First-principles data

- Rb2Mg5Sn3 (space group I4/mmm): PBEsol V/N 29.5 Å³/atom
- hexagonal Ta2VN3 (space group P-6): MACE-MPA-0 (machine-learned potential) formation energy -0.92 eV per atom
- monoclinic ordered Ga2Se0.5Te2.5 (space group Cm), lattice parameters set to Sb4SeTe5 values: vdW-DF-C09 calculated Eg 0.00 eV
- NaCuO (space group I4/mmm), +2% biaxial strain in the (001) plane: MACE-MPA-0 (machine-learned potential) V/N 16.2 Å³/atom; vs expt.: unstrained NaCuO (I4/mmm): volume 15.27 Å³/atom (diffraction)
- B2 rhodium aluminide: PBEsol elastic stiffness coefficient c44 120.2 GPa, ν_VRH 0.297, speed of sound (longitudinal, polycrystalline) 6.501 km/s, S-wave velocity of the polycrystalline material 3.495 km/s, Debye temperature from elastic wave velocities 492.5 K
- tetragonal Ba2BiNbO6 (space group P4/mmm): SevenNet-l3i5 (machine-learned potential) V/N 16.4 Å³/atom
- orthorhombic TaWMo2Se8 (space group Pmm2): GFN1-xTB (tight binding) frequency of the lowest Γ-point optical mode (negative values denote imaginary frequencies) 17.95 1/cm
- γ-MoC (space group P-6m2), -0.5% uniaxial strain along [0001]: PBE density of states within about 0.2 eV of the Fermi energy 0.216 states/eV per atom, Fermi velocity averaged over the Fermi surface 5.563 10⁵ m/s, strain energy per atom 0.700 meV per atom, uniaxial stress (tension positive) -3.987 GPa
- trigonal CdAl2 (space group P-3m1): LDA density of states within about 0.2 eV of the Fermi energy 0.339 states/eV per atom, Fermi velocity averaged over the Fermi surface 12.26 10⁵ m/s, shear modulus (VRH average) 15.30 GPa, aggregate Young's modulus Y (VRH) 43.05 GPa, elastic stiffness coefficient c11 112.7 GPa, elastic stiffness coefficient c12 66.80 GPa
- Ca3ZnCu2O6 (space group P2/m): PBE+D3(BJ) (remark: doubtful: it includes the strain energy of another functional's geometry) formation energy -1.95 eV per atom
- tetragonal ScGaP2O8 (space group P-4), biaxially strained by -1% in the (001) plane: PBEsol V/N 17.0 Å³/atom
- tetragonal La2CoO4 (space group I4/mmm), biaxially strained by -1% in the (001) plane: PBEsol V/N 12.7 Å³/atom; vs expt.: unstrained La2CoO4 (Cmce): volume 13.50 Å³/atom (diffraction)
- rhombohedral WSSe (space group R3m): PBE+D3(BJ) V/N 18.5 Å³/atom
- rhombohedral YInN2 (space group R-3m): PW91 formation energy -0.95 eV per atom
- Li3Br2I (space group I4/mmm): PBE CBM effective mass 0.35 m0
- orthorhombic Hf2SnO6 (space group Immm): rSCAN (remark: doubtful) CBM effective mass 0.72 m0